crystal; symmetry; functional; ΔHf [eV atom⁻¹]; measured
Ga4BP4Sb; R3m; OFR2; -0.2; -
MgHfGa6; P4/mmm; optB86b-vdW; -0.2; -
InAl6P6As; R3m; r2SCAN; -0.7; -
hexagonal gadolinium oxysulfide; P-3m1; SevenNet-0 (machine-learned potential); -3.2; formation enthalpy = -1744 kJ/mol (powder, average of compiled experimental values)